Relaxed structures from a DFT study of Ir on Hf's site in HfO2 (Pca21)

They can include metastable forms and reference structures, such as a clean host or a free molecule. Learned potentials proposed many of the starting structures, and made any amorphous part.

A periodic cell (Hf31IrO64, charge -5), relaxed in r2SCAN with forces of up to 0.27 eV/Å left:
96
Lattice="10.4923 0 0 5.2462 -10.0601 0 5.2462 0 -10.1175" pbc="T T T"
Hf 15.888 -3.883 -10.088
Hf 10.622 -3.784 -10.078
Hf 13.305 -1.121 -10.105
Hf 13.18 -6.307 -9.932
Ir 11.356 -7.937 -9.593
O 14.483 -9.891 -8.9
O 9.297 -4.867 -8.858
O 11.829 -0.2 -8.898
O 19.636 -9.94 -8.823
O 17.154 -5.238 -8.844
O 11.949 -5.032 -8.817
O 14.547 -4.87 -8.817
O 6.691 -0.477 -8.714
O 16.431 -7.92 -8.297
O 8.532 -7.168 -8.268
O 11.228 -2.805 -8.264
O 8.628 -2.254 -8.338
O 13.857 -2.224 -8.315
O 5.921 -2.938 -8.242
O 13.867 -7.147 -8.077
Hf 18.238 -8.933 -7.656
Hf 12.834 -8.902 -7.632
O 10.89 -8.259 -7.611
Hf 10.372 -6.285 -7.607
Hf 15.613 -6.207 -7.563
Hf 7.703 -3.869 -7.591
Hf 10.286 -1.164 -7.626
Hf 5.088 -1.117 -7.635
Hf 12.988 -3.835 -7.546
O 14.355 -9.896 -6.372
O 11.752 -0.236 -6.401
O 9.098 -9.883 -6.308
O 11.737 -5.256 -6.31
O 6.487 -5.234 -6.29
O 9.105 -4.835 -6.327
O 14.373 -4.82 -6.286
O 6.49 -0.268 -6.235
O 7.215 -7.915 -5.83
O 15.097 -7.181 -5.755
O 7.202 -2.882 -5.766
O 4.551 -2.196 -5.767
O 9.814 -2.182 -5.781
O 9.819 -7.123 -5.665
O 12.428 -2.883 -5.729
O 12.5 -7.933 -5.642
Hf 15.925 -8.924 -5.16
Hf 10.704 -8.858 -5.105
Hf 8.061 -6.222 -5.057
Hf 13.323 -1.183 -5.071
Hf 13.347 -6.212 -5.03
Hf 5.448 -3.864 -5.022
Hf 10.674 -3.881 -5.045
Hf 8.063 -1.173 -5.046
O 14.572 -9.886 -3.856
O 11.904 -0.198 -3.896
O 9.315 -9.893 -3.829
O 6.746 -5.183 -3.769
O 11.946 -5.209 -3.783
O 9.326 -4.865 -3.783
O 14.598 -4.868 -3.753
O 6.699 -0.162 -3.762
O 5.934 -7.899 -3.464
O 8.601 -7.243 -3.307
O 13.83 -7.206 -3.274
O 5.952 -2.805 -3.266
O 8.586 -2.213 -3.281
O 11.175 -7.882 -3.218
O 11.185 -2.861 -3.226
O 3.32 -2.174 -3.242
Hf 7.617 -8.906 -2.595
Hf 12.956 -8.853 -2.501
Hf 10.261 -6.227 -2.486
Hf 12.944 -3.86 -2.501
Hf 7.696 -3.843 -2.464
Hf 5.079 -1.139 -2.53
Hf 10.322 -1.137 -2.475
Hf 5.163 -6.334 -2.42
O 14.161 -10.054 -1.416
O 1.341 -0.291 -1.389
O 9.052 -9.777 -1.296
O 6.968 -7.486 -1.288
O 11.675 -5.241 -1.258
O 6.336 -5.037 -1.258
O 9.055 -4.825 -1.253
O 6.372 -0.148 -1.269
O 3.787 -4.778 -1.227
O 4.332 -7.235 -0.877
O 12.331 -7.883 -0.704
O 9.706 -7.205 -0.664
O 1.904 -2.893 -0.677
O 7.134 -2.777 -0.722
O 9.8 -2.198 -0.696
O 4.506 -2.11 -0.735
Hf 10.613 -8.893 -0.012
Hf 13.33 -6.224 -0.007
Hf 2.704 -1.105 -0.04

A periodic cell (Hf31IrO64, charge -4, atomic moments summing to 0.9 μB), relaxed in r2SCAN with forces of up to 0.18 eV/Å left:
96
Lattice="10.4923 0 0 5.2462 -10.0601 0 5.2462 0 -10.1175" pbc="T T T"
Hf 15.889 -3.888 -10.09
Hf 10.629 -3.79 -10.087
Hf 13.309 -1.123 -10.102
Hf 13.167 -6.282 -9.981
Ir 11.158 -7.873 -9.645
O 14.485 -9.876 -8.884
O 9.277 -4.835 -8.859
O 11.832 -0.205 -8.895
O 19.65 -9.924 -8.815
O 17.153 -5.245 -8.847
O 11.942 -5.057 -8.8
O 14.539 -4.877 -8.825
O 6.704 -0.399 -8.716
O 16.419 -7.92 -8.296
O 8.535 -7.168 -8.259
O 5.931 -2.916 -8.263
O 11.224 -2.816 -8.271
O 8.615 -2.23 -8.32
O 13.856 -2.219 -8.313
O 13.803 -7.182 -8.152
Hf 18.227 -8.931 -7.651
O 11.037 -8.139 -7.671
Hf 12.906 -8.957 -7.58
Hf 10.348 -6.216 -7.58
Hf 15.586 -6.216 -7.575
Hf 7.695 -3.865 -7.596
Hf 10.297 -1.175 -7.621
Hf 5.087 -1.112 -7.64
Hf 12.988 -3.834 -7.543
O 14.348 -9.909 -6.358
O 11.752 -0.234 -6.395
O 9.113 -9.865 -6.31
O 6.468 -5.239 -6.305
O 11.731 -5.245 -6.291
O 9.096 -4.84 -6.326
O 14.36 -4.835 -6.295
O 6.484 -0.259 -6.238
O 7.207 -7.916 -5.828
O 15.069 -7.203 -5.784
O 7.196 -2.886 -5.767
O 4.551 -2.195 -5.783
O 9.815 -2.183 -5.777
O 9.819 -7.142 -5.682
O 12.428 -2.878 -5.731
O 12.507 -7.96 -5.615
Hf 10.702 -8.863 -5.071
Hf 15.93 -8.924 -5.149
Hf 8.059 -6.232 -5.055
Hf 13.329 -1.182 -5.071
Hf 13.332 -6.217 -5.024
Hf 5.441 -3.863 -5.036
Hf 10.675 -3.869 -5.024
Hf 8.06 -1.189 -5.03
O 11.905 -0.199 -3.89
O 9.311 -9.901 -3.817
O 14.568 -9.882 -3.847
O 6.733 -5.196 -3.772
O 11.944 -5.213 -3.774
O 9.319 -4.866 -3.78
O 14.596 -4.872 -3.769
O 6.695 -0.178 -3.756
O 5.944 -7.893 -3.464
O 8.607 -7.25 -3.311
O 13.833 -7.196 -3.256
O 5.952 -2.816 -3.268
O 8.59 -2.216 -3.279
O 11.179 -7.889 -3.203
O 11.189 -2.862 -3.217
O 3.325 -2.184 -3.247
Hf 7.63 -8.919 -2.589
Hf 12.966 -8.866 -2.506
Hf 5.164 -6.3 -2.475
Hf 10.265 -6.228 -2.485
Hf 12.943 -3.861 -2.495
Hf 7.695 -3.845 -2.473
Hf 5.081 -1.149 -2.522
Hf 10.326 -1.133 -2.468
O 14.17 -10.053 -1.406
O 1.348 -0.297 -1.38
O 9.056 -9.788 -1.28
O 7 -7.51 -1.265
O 11.673 -5.243 -1.253
O 6.35 -5.053 -1.256
O 9.039 -4.84 -1.251
O 6.38 -0.148 -1.267
O 3.796 -4.807 -1.24
O 4.398 -7.25 -0.891
O 12.359 -7.885 -0.697
O 9.707 -7.206 -0.662
O 1.913 -2.899 -0.673
O 7.135 -2.781 -0.725
O 9.8 -2.204 -0.699
O 4.506 -2.122 -0.729
Hf 10.622 -8.89 -0.012
Hf 13.332 -6.224 -0.003
Hf 2.709 -1.114 -0.035

A periodic cell (Hf31IrO64, charge -4, atomic moments summing to 0.9 μB), relaxed in r2SCAN with forces of up to 0.15 eV/Å left:
96
Lattice="10.4923 0 0 5.2462 -10.0601 0 5.2462 0 -10.1175" pbc="T T T"
Hf 15.86 -8.889 -10.106
Hf 13.178 -6.241 -10.103
Hf 15.918 -3.909 -10.107
Hf 13.276 -1.157 -10.088
Hf 18.756 -6.335 -10.015
Ir 10.528 -7.744 -9.757
O 14.487 -9.879 -8.855
O 17.167 -5.271 -8.891
O 14.54 -4.874 -8.861
O 11.818 -0.23 -8.859
O 19.613 -9.91 -8.787
O 11.945 -5.099 -8.843
O 9.251 -4.754 -8.824
O 6.69 -0.285 -8.754
O 16.392 -7.946 -8.257
O 13.76 -7.228 -8.323
O 5.942 -2.887 -8.283
O 11.209 -2.832 -8.298
O 8.583 -2.183 -8.274
O 13.858 -2.214 -8.314
O 8.446 -7.114 -8.02
O 11.179 -7.964 -7.838
Hf 12.924 -8.95 -7.567
Hf 18.18 -8.949 -7.589
Hf 10.306 -6.173 -7.555
Hf 15.583 -6.213 -7.63
Hf 7.683 -3.866 -7.612
Hf 12.971 -3.826 -7.577
Hf 10.294 -1.185 -7.599
Hf 5.083 -1.087 -7.646
O 6.454 -5.221 -6.354
O 14.357 -4.82 -6.355
O 11.721 -0.206 -6.351
O 14.332 -9.885 -6.315
O 9.11 -9.845 -6.28
O 11.714 -5.193 -6.328
O 9.081 -4.817 -6.298
O 6.461 -0.222 -6.247
O 7.19 -7.922 -5.753
O 15.056 -7.191 -5.845
O 7.19 -2.854 -5.771
O 12.43 -2.848 -5.756
O 4.55 -2.166 -5.798
O 9.819 -2.16 -5.761
O 12.475 -7.931 -5.688
O 9.852 -7.141 -5.635
Hf 15.922 -8.886 -5.085
Hf 8.065 -6.242 -5.058
Hf 13.288 -6.184 -5.123
Hf 5.449 -3.827 -5.091
Hf 10.728 -8.865 -5.002
Hf 10.672 -3.842 -5.023
Hf 8.056 -1.16 -5.002
Hf 13.329 -1.17 -5.035
O 11.925 -0.163 -3.859
O 9.337 -9.897 -3.776
O 14.603 -9.865 -3.796
O 6.704 -5.179 -3.839
O 11.937 -5.2 -3.82
O 9.307 -4.846 -3.775
O 14.55 -4.808 -3.827
O 6.74 -0.146 -3.729
O 13.809 -7.179 -3.457
O 5.988 -7.839 -3.371
O 8.587 -7.228 -3.26
O 5.96 -2.823 -3.276
O 8.605 -2.223 -3.288
O 11.23 -7.883 -3.152
O 11.215 -2.854 -3.225
O 3.336 -2.177 -3.234
Hf 5.059 -6.199 -2.62
Hf 7.647 -8.918 -2.516
Hf 10.295 -6.217 -2.504
Hf 7.705 -3.856 -2.527
Hf 12.936 -3.867 -2.491
Hf 5.111 -1.147 -2.493
Hf 13.072 -8.759 -2.393
Hf 10.335 -1.144 -2.446
O 1.37 -0.373 -1.373
O 8.919 -0.057 -1.375
O 9.092 -9.835 -1.254
O 14.696 -7.484 -1.327
O 6.406 -5.178 -1.319
O 11.647 -5.187 -1.327
O 3.857 -4.888 -1.255
O 9.011 -4.867 -1.259
O 6.4 -0.146 -1.23
O 7.169 -7.826 -0.89
O 9.768 -7.184 -0.689
O 1.956 -2.926 -0.656
O 7.133 -2.838 -0.744
O 4.525 -2.17 -0.716
O 9.798 -2.242 -0.698
O 12.372 -7.899 -0.572
Hf 5.404 -3.858 0
Hf 2.724 -1.133 -0.011

A periodic cell (Hf31IrO64, charge +3, atomic moments summing to 1.8 μB), relaxed in r2SCAN with forces of up to 0.18 eV/Å left:
96
Lattice="10.4923 0 0 5.2462 -10.0601 0 5.2462 0 -10.1175" pbc="T T T"
Hf 15.898 -8.859 -10.08
Hf 18.434 -6.204 -10.052
Hf 13.336 -6.128 -10.082
Hf 10.675 -3.909 -10.111
Hf 8.141 -1.285 -10.04
Ir 10.907 -8.828 -9.948
O 19.96 -9.824 -9.041
O 6.758 -0.098 -8.884
O 14.619 -9.905 -8.823
O 11.896 -5.229 -8.817
O 17.14 -5.199 -8.832
O 9.262 -4.817 -8.837
O 14.524 -4.816 -8.839
O 11.997 -0.127 -8.817
O 11.231 -2.834 -8.367
O 11.185 -7.886 -8.325
O 16.462 -7.823 -8.313
O 8.614 -7.192 -8.306
O 13.819 -7.205 -8.318
O 5.993 -2.808 -8.344
O 8.616 -2.167 -8.265
O 13.841 -2.12 -8.3
Hf 7.681 -3.839 -7.558
Hf 12.941 -3.813 -7.558
Hf 5.079 -1.184 -7.586
Hf 13.066 -8.886 -7.507
Hf 18.166 -8.818 -7.531
Hf 15.551 -6.178 -7.542
Hf 10.289 -6.094 -7.52
Hf 10.397 -1.185 -7.541
O 9.088 -9.854 -6.396
O 6.481 -0.171 -6.364
O 14.357 -9.874 -6.313
O 6.443 -5.199 -6.312
O 11.689 -5.174 -6.288
O 9.073 -4.828 -6.314
O 14.304 -4.833 -6.305
O 11.705 -0.154 -6.271
O 7.14 -7.866 -5.758
O 12.391 -7.86 -5.813
O 9.764 -7.201 -5.805
O 15.009 -7.211 -5.773
O 7.14 -2.849 -5.788
O 12.384 -2.811 -5.801
O 9.784 -2.168 -5.78
O 4.532 -2.144 -5.801
Hf 10.66 -8.883 -5.077
Hf 5.394 -3.824 -5.055
Hf 8.027 -1.174 -5.07
Hf 13.276 -1.155 -5.054
Hf 15.891 -8.878 -5.008
Hf 8.035 -6.195 -5.042
Hf 13.269 -6.193 -5.03
Hf 10.662 -3.817 -4.998
O 14.493 -9.872 -3.83
O 9.253 -9.847 -3.815
O 6.626 -5.228 -3.792
O 11.912 -5.213 -3.765
O 9.272 -4.864 -3.793
O 14.52 -4.828 -3.788
O 6.619 -0.212 -3.81
O 11.889 -0.207 -3.717
O 11.164 -7.87 -3.299
O 3.319 -2.195 -3.29
O 8.568 -2.233 -3.32
O 5.953 -7.878 -3.211
O 8.547 -7.199 -3.244
O 13.841 -7.217 -3.226
O 5.943 -2.864 -3.246
O 11.189 -2.87 -3.211
Hf 7.706 -8.881 -2.551
Hf 5.08 -6.168 -2.601
Hf 12.887 -8.899 -2.546
Hf 10.32 -6.203 -2.526
Hf 7.685 -3.877 -2.541
Hf 12.934 -3.858 -2.509
Hf 5.034 -1.182 -2.546
Hf 10.193 -1.188 -2.526
O 8.787 -0.046 -1.428
O 9.079 -4.823 -1.261
O 6.178 -10.025 -1.213
O 8.926 -9.946 -1.25
O 6.449 -5.314 -1.241
O 11.679 -5.21 -1.236
O 3.832 -5.024 -1.236
O 6.284 -0.17 -1.235
O 7.144 -2.901 -0.754
O 4.521 -2.265 -0.756
O 12.406 -7.868 -0.74
O 9.74 -7.222 -0.744
O 1.9 -2.822 -0.74
O 9.763 -2.185 -0.721
O 7.194 -7.905 -0.63
O 4.581 -7.547 -0.592
Hf 10.651 -3.834 -0.007
Hf 7.969 -1.212 -0.018

A periodic cell (Hf63IrO128, charge -5), relaxed in r2SCAN with forces of up to 0.10 eV/Å left:
192
Lattice="0 10.0601 10.1175 0 10.0601 -10.1175 -10.4923 10.0601 0" pbc="T T T"
O -3.86 14.925 -8.859
O -6.462 15.278 -8.87
O -1.389 10.184 -8.815
O -9.06 19.663 -8.724
O -7.124 17.897 -8.297
O -1.977 12.973 -8.242
Hf -0.184 8.953 -7.64
Hf -2.767 11.204 -7.632
Hf -5.413 13.925 -7.613
Hf -8.064 16.285 -7.581
O -10.097 21.944 -7.583
O -1.419 10.252 -6.3
O -4.04 14.906 -6.332
O -6.662 15.274 -6.335
O -9.259 19.855 -6.252
O -0.714 7.883 -5.757
O -5.938 12.919 -5.825
O -8.551 17.241 -5.759
O -3.332 17.265 -5.787
O -5.951 17.948 -5.766
O -3.311 12.232 -5.741
O -0.698 13.019 -5.617
O -8.492 22.247 -5.603
Hf -2.432 8.894 -5.057
Hf -5.066 11.261 -5.065
Hf -7.703 13.912 -5.065
Hf -2.455 13.936 -5.056
Hf -5.078 16.263 -5.056
Hf -7.709 18.963 -5.064
Hf -10.303 21.325 -5.125
Hf -10.315 16.268 -5.035
O -1.173 5.194 -3.779
O -3.826 9.89 -3.803
O -6.443 10.223 -3.834
O -1.202 10.278 -3.805
O -9.009 14.937 -3.795
O -3.837 14.928 -3.788
O -6.436 15.274 -3.798
O -1.214 15.296 -3.792
O -9.085 19.951 -3.781
O -3.824 19.957 -3.79
O -6.463 20.329 -3.798
O -9.08 24.982 -3.787
O -7.113 12.867 -3.357
O -9.797 17.306 -3.268
O -4.559 17.288 -3.256
O -1.925 17.917 -3.296
O -1.928 7.903 -3.237
O -4.557 12.245 -3.232
O -1.962 12.961 -3.197
O -7.181 17.965 -3.232
O -9.827 22.298 -3.213
O -7.191 23.028 -3.194
Hf -8.12 11.222 -2.581
Hf -2.777 6.195 -2.518
Hf -5.435 8.902 -2.529
Hf -0.172 8.917 -2.549
Hf -2.81 11.255 -2.541
Hf -5.494 13.916 -2.488
Hf -0.192 13.932 -2.538
Hf -8.062 16.271 -2.488
Hf -2.81 16.29 -2.521
Hf -5.439 18.964 -2.524
Hf -8.075 21.327 -2.547
Hf -0.097 3.737 -2.427
O -1.592 20.122 -1.402
O -4.045 9.88 -1.277
O -6.645 10.339 -1.297
O -1.438 10.281 -1.28
O -8.766 12.633 -1.272
O -4.068 14.889 -1.259
O -9.397 15.083 -1.279
O -6.677 15.309 -1.266
O -1.444 15.285 -1.269
O -9.317 19.974 -1.28
O -4.134 19.965 -1.261
O -6.714 20.33 -1.277
O -9.312 24.97 -1.263
O -1.461 5.288 -1.233
O -0.936 2.823 -0.902
O -3.354 7.235 -0.729
O -5.978 7.919 -0.742
O -0.72 7.946 -0.72
O -3.359 12.239 -0.719
O -6.024 12.915 -0.661
O -0.726 12.938 -0.72
O -8.605 17.348 -0.726
O -3.365 17.263 -0.729
O -0.708 17.924 -0.707
O -5.971 17.966 -0.708
O -8.595 22.314 -0.715
O -3.408 22.306 -0.712
O -5.98 23.003 -0.725
O -8.572 27.295 -0.668
Hf -2.413 3.839 0.001
Hf -5.096 6.239 0.002
Hf -2.471 8.909 -0.017
Hf -7.771 8.969 -0.023
Hf -5.108 11.236 -0.013
Hf -2.475 13.927 -0.011
Hf -10.357 16.315 0.03
Hf -5.113 16.254 -0.001
Hf -7.721 18.979 -0.009
Hf -2.458 18.979 0.015
Hf -10.344 21.317 -0.016
Hf -5.112 21.312 -0.006
Hf -7.71 24.004 -0.013
Hf -10.331 26.341 0.033
Hf -7.806 13.82 0.199
Ir -9.637 12.202 0.543
O -6.468 10.234 1.232
O -1.235 10.267 1.24
O -1.223 15.248 1.25
O -3.923 19.912 1.248
O -9.104 19.963 1.226
O -1.219 5.228 1.263
O -3.849 9.884 1.255
O -3.833 14.912 1.265
O -9.044 15.105 1.296
O -6.437 15.299 1.305
O -6.493 20.336 1.255
O -9.08 24.942 1.267
O -4.53 7.221 1.801
O -1.928 7.887 1.779
O -4.567 12.24 1.812
O -1.939 12.914 1.782
O -9.783 17.342 1.838
O -4.558 17.266 1.823
O -1.903 17.878 1.79
O -7.172 17.989 1.808
O -9.807 22.3 1.789
O -4.548 22.29 1.807
O -7.163 22.985 1.778
O -9.837 27.251 1.87
O -7.144 12.996 2.077
Hf -0.14 3.789 2.52
Hf -2.792 6.191 2.517
Hf -5.453 8.895 2.525
Hf -0.201 8.909 2.512
Hf -8.151 11.22 2.504
Hf -2.825 11.249 2.522
Hf -0.181 13.927 2.52
Hf -2.799 16.27 2.534
Hf -5.421 18.971 2.514
Hf -8.046 21.309 2.496
Hf -5.405 13.938 2.572
Hf -8.016 16.311 2.564
O -9.276 19.927 3.729
O -1.409 5.248 3.788
O -4.037 9.87 3.788
O -6.632 10.247 3.781
O -1.441 10.244 3.759
O -9.261 14.888 3.803
O -4.026 14.924 3.815
O -6.637 15.323 3.826
O -1.415 15.288 3.788
O -4.036 19.945 3.781
O -6.662 20.323 3.768
O -9.303 24.949 3.801
O -0.706 7.898 4.319
O -3.341 12.248 4.313
O -0.738 12.899 4.255
O -3.334 17.281 4.34
O -5.953 17.957 4.327
O -8.57 22.307 4.255
O -5.895 12.978 4.446
O -8.581 17.27 4.375
Hf -7.691 18.966 5.044
Hf -10.341 21.279 4.981
Hf -2.448 8.888 5.074
Hf -5.075 11.239 5.059
Hf -7.683 13.928 5.071
Hf -2.425 13.919 5.07
Hf -10.333 16.268 5.061
Hf -5.072 16.281 5.071
O -9.095 19.947 6.227
O -1.187 10.242 6.271
O -3.818 14.922 6.325
O -6.451 15.302 6.339
O -9.795 22.316 6.635
O -1.92 12.889 6.778
O -4.565 12.247 6.875
O -9.81 17.276 6.889
O -4.545 17.288 6.865
O -7.177 17.957 6.858
Hf -2.783 11.266 7.626
Hf -5.421 13.931 7.591
Hf -8.074 16.301 7.607
Hf -0.18 8.945 7.653
O -9.133 19.83 8.729
O -4.066 14.931 8.85
O -6.68 15.302 8.849

A periodic cell (Hf63IrO128, charge -4, atomic moments summing to 0.9 μB), relaxed in r2SCAN with forces of up to 0.15 eV/Å left:
192
Lattice="0 10.0601 10.1175 0 10.0601 -10.1175 -10.4923 10.0601 0" pbc="T T T"
O -3.84 14.872 -8.898
O -6.461 15.269 -8.874
O -1.397 10.219 -8.792
O -9.036 19.84 -8.77
O -7.14 17.919 -8.289
O -2.071 13.023 -7.989
Hf -0.178 8.972 -7.66
Hf -2.823 11.185 -7.574
Hf -5.408 13.916 -7.614
Hf -8.05 16.27 -7.596
O -1.404 10.272 -6.291
O -4.043 14.903 -6.34
O -6.665 15.267 -6.339
O -9.279 19.882 -6.277
O -0.709 7.905 -5.78
O -5.936 12.917 -5.792
O -8.556 17.25 -5.771
O -3.341 17.277 -5.786
O -5.955 17.937 -5.772
O -3.326 12.189 -5.677
O -0.677 12.987 -5.617
O -8.502 22.224 -5.619
Hf -2.435 8.878 -5.053
Hf -7.694 13.897 -5.07
Hf -2.453 13.905 -5.056
Hf -10.317 16.291 -5.095
Hf -5.069 16.262 -5.059
Hf -10.305 21.304 -5.067
Hf -5.081 11.238 -5.044
Hf -7.701 18.942 -5.045
O -1.216 5.245 -3.836
O -3.827 9.866 -3.795
O -6.445 10.211 -3.808
O -1.202 10.247 -3.786
O -9.051 14.94 -3.843
O -3.837 14.908 -3.803
O -6.45 15.283 -3.797
O -1.215 15.269 -3.786
O -9.077 19.928 -3.778
O -3.791 19.971 -3.769
O -6.441 20.317 -3.789
O -9.083 24.96 -3.779
O -7.135 12.89 -3.311
O -9.796 17.277 -3.274
O -4.55 17.28 -3.259
O -1.909 17.893 -3.306
O -1.928 7.884 -3.24
O -4.562 12.213 -3.213
O -1.956 12.93 -3.202
O -7.171 17.958 -3.24
O -9.818 22.272 -3.197
O -7.176 22.988 -3.222
Hf -0.196 3.855 -2.63
Hf -2.803 6.174 -2.521
Hf -5.423 8.875 -2.523
Hf -0.182 8.879 -2.531
Hf -8.097 11.205 -2.525
Hf -2.805 11.226 -2.533
Hf -5.46 13.899 -2.517
Hf -0.193 13.914 -2.529
Hf -8.048 16.265 -2.541
Hf -2.807 16.27 -2.53
Hf -5.401 18.973 -2.518
Hf -8.059 21.301 -2.536
O -1.6 20.065 -1.385
O -1.048 2.57 -1.325
O -1.402 5.176 -1.256
O -4.031 9.856 -1.27
O -1.429 10.242 -1.267
O -6.612 10.29 -1.274
O -9.326 14.936 -1.322
O -4.07 14.894 -1.275
O -6.707 15.269 -1.268
O -1.444 15.264 -1.276
O -9.311 19.93 -1.272
O -6.713 20.3 -1.27
O -9.312 24.945 -1.264
O -4.13 19.983 -1.241
O -8.57 12.308 -0.904
O -3.331 7.204 -0.73
O -5.962 7.878 -0.744
O -0.719 7.879 -0.719
O -3.341 12.219 -0.719
O -5.967 12.934 -0.698
O -0.722 12.913 -0.716
O -8.605 17.273 -0.742
O -3.363 17.259 -0.735
O -5.976 17.94 -0.723
O -0.71 17.905 -0.694
O -8.586 22.285 -0.718
O -5.974 22.982 -0.731
O -8.553 27.26 -0.662
O -3.384 22.292 -0.587
Hf -5.077 6.184 -0.017
Hf -7.751 8.932 -0.02
Hf -2.464 8.881 0
Hf -5.098 11.232 -0.022
Hf -7.809 13.88 0.017
Hf -2.472 13.912 -0.016
Hf -10.338 16.239 0
Hf -5.104 16.247 -0.008
Hf -7.729 18.94 -0.017
Hf -2.481 18.962 0.029
Hf -10.337 21.289 -0.015
Hf -5.128 21.299 0.021
Hf -7.711 23.978 -0.011
Hf -10.324 26.326 0.022
Hf -2.235 3.72 0.11
Ir -10.474 12.374 0.382
O -1.227 10.257 1.25
O -3.847 14.894 1.24
O -1.224 15.25 1.236
O -9.105 19.933 1.234
O -1.254 5.31 1.298
O -3.85 9.866 1.257
O -6.452 10.232 1.252
O -9.053 15.018 1.284
O -6.457 15.27 1.271
O -3.939 19.885 1.27
O -6.515 20.304 1.259
O -9.077 24.947 1.261
O -4.54 7.192 1.792
O -1.949 7.908 1.814
O -4.578 12.231 1.792
O -7.234 12.895 1.809
O -1.946 12.91 1.787
O -9.794 17.301 1.81
O -4.566 17.252 1.804
O -1.903 17.893 1.805
O -7.177 17.951 1.792
O -9.799 22.292 1.772
O -7.168 22.973 1.783
O -9.807 27.304 1.838
O -4.595 22.241 1.867
O -9.827 12.133 2.317
Hf -2.813 6.186 2.509
Hf -5.43 8.869 2.528
Hf -0.2 8.888 2.523
Hf -2.824 11.23 2.515
Hf -5.461 13.902 2.519
Hf -0.174 13.917 2.498
Hf -2.814 16.267 2.505
Hf -5.441 18.95 2.515
Hf -8.058 21.291 2.499
Hf -0.194 3.879 2.576
Hf -8.055 11.16 2.553
Hf -8.04 16.289 2.555
O -1.415 15.303 3.747
O -9.296 19.943 3.744
O -1.421 5.255 3.818
O -4.055 9.879 3.798
O -6.654 10.223 3.801
O -1.447 10.254 3.779
O -9.273 14.912 3.819
O -4.073 14.913 3.751
O -6.672 15.271 3.794
O -4.042 19.916 3.798
O -6.67 20.311 3.78
O -9.304 24.964 3.771
O -0.717 12.92 4.245
O -0.701 7.9 4.327
O -3.365 12.257 4.27
O -5.948 12.918 4.349
O -3.332 17.263 4.326
O -5.963 17.937 4.318
O -8.571 22.311 4.26
O -8.589 17.277 4.356
Hf -2.47 13.935 4.966
Hf -5.079 16.265 5.048
Hf -10.335 21.299 5.019
Hf -2.452 8.898 5.095
Hf -5.042 11.239 5.093
Hf -7.704 13.91 5.079
Hf -10.338 16.283 5.087
Hf -7.704 18.961 5.059
O -9.084 19.964 6.24
O -1.158 10.255 6.304
O -3.826 14.915 6.271
O -6.455 15.283 6.314
O -1.937 12.917 6.619
O -9.738 22.357 6.709
O -4.536 17.265 6.849
O -4.522 12.258 6.896
O -9.799 17.262 6.893
O -7.169 17.935 6.853
Hf -5.422 13.93 7.583
Hf -8.067 16.279 7.609
Hf -0.177 8.926 7.663
Hf -2.684 11.365 7.717
O -9.11 19.748 8.723
O -4.089 14.958 8.779
O -6.689 15.268 8.842

A periodic cell (Hf31IrO64, charge -5), relaxed in r2SCAN with forces of up to 0.26 eV/Å left:
96
Lattice="10.4923 0 0 5.2462 -10.0601 0 5.2462 0 -10.1175" pbc="T T T"
Hf 15.846 -8.9 -10.1
Hf 13.15 -6.277 -10.105
Hf 10.647 -3.903 -10.116
Hf 15.901 -3.923 -10.109
Hf 13.264 -1.162 -10.08
Hf 18.747 -6.348 -9.965
Ir 10.496 -7.577 -9.857
O 14.465 -9.884 -8.85
O 17.134 -5.267 -8.881
O 11.949 -5.08 -8.857
O 14.523 -4.872 -8.856
O 11.799 -0.24 -8.855
O 19.59 -9.908 -8.761
O 9.214 -4.726 -8.801
O 6.669 -0.299 -8.757
O 13.781 -7.227 -8.316
O 5.925 -2.888 -8.28
O 11.192 -2.836 -8.288
O 13.843 -2.217 -8.307
O 16.377 -7.963 -8.239
O 8.562 -2.173 -8.248
O 11.233 -7.885 -7.968
O 8.345 -7.042 -7.85
Hf 12.902 -8.949 -7.591
Hf 18.165 -8.939 -7.567
Hf 10.253 -6.195 -7.575
Hf 15.572 -6.218 -7.635
Hf 7.66 -3.865 -7.601
Hf 12.958 -3.837 -7.578
Hf 10.285 -1.186 -7.592
Hf 5.065 -1.093 -7.644
O 14.316 -9.881 -6.31
O 9.099 -9.847 -6.264
O 6.439 -5.22 -6.347
O 11.695 -5.197 -6.341
O 9.073 -4.795 -6.276
O 14.345 -4.826 -6.345
O 6.441 -0.209 -6.26
O 11.707 -0.205 -6.348
O 15.059 -7.197 -5.842
O 7.171 -2.85 -5.762
O 4.542 -2.177 -5.788
O 9.816 -2.158 -5.751
O 7.175 -7.958 -5.682
O 12.444 -7.93 -5.725
O 12.42 -2.856 -5.75
O 9.858 -7.158 -5.632
Hf 15.903 -8.892 -5.06
Hf 8.06 -6.251 -5.079
Hf 13.282 -6.202 -5.129
Hf 5.434 -3.848 -5.068
Hf 10.721 -8.879 -4.985
Hf 10.664 -3.855 -5.029
Hf 8.051 -1.165 -5.001
Hf 13.316 -1.183 -5.028
O 6.714 -5.194 -3.855
O 11.906 -0.198 -3.856
O 9.33 -9.918 -3.765
O 14.591 -9.885 -3.787
O 11.934 -5.216 -3.828
O 9.307 -4.858 -3.772
O 14.547 -4.832 -3.802
O 6.724 -0.166 -3.734
O 13.8 -7.231 -3.504
O 5.975 -7.877 -3.3
O 8.585 -7.242 -3.266
O 5.956 -2.846 -3.269
O 8.6 -2.228 -3.293
O 11.208 -2.876 -3.219
O 3.332 -2.195 -3.231
O 11.227 -7.897 -3.141
Hf 7.669 -8.941 -2.51
Hf 5.046 -6.241 -2.541
Hf 10.284 -6.226 -2.498
Hf 7.711 -3.873 -2.535
Hf 12.933 -3.889 -2.486
Hf 5.112 -1.172 -2.477
Hf 13.063 -8.761 -2.361
Hf 10.332 -1.161 -2.447
O 14.582 -7.507 -1.359
O 6.435 -5.148 -1.36
O 1.379 -0.416 -1.38
O 8.92 -0.072 -1.366
O 9.119 -9.889 -1.258
O 11.629 -5.181 -1.339
O 9.004 -4.883 -1.256
O 3.84 -4.893 -1.239
O 6.405 -0.156 -1.23
O 7.344 -7.965 -0.832
O 9.805 -7.175 -0.681
O 7.127 -2.834 -0.743
O 9.789 -2.253 -0.692
O 4.521 -2.2 -0.701
O 1.951 -2.943 -0.641
O 12.353 -7.927 -0.526
Hf 2.717 -1.15 -0.007
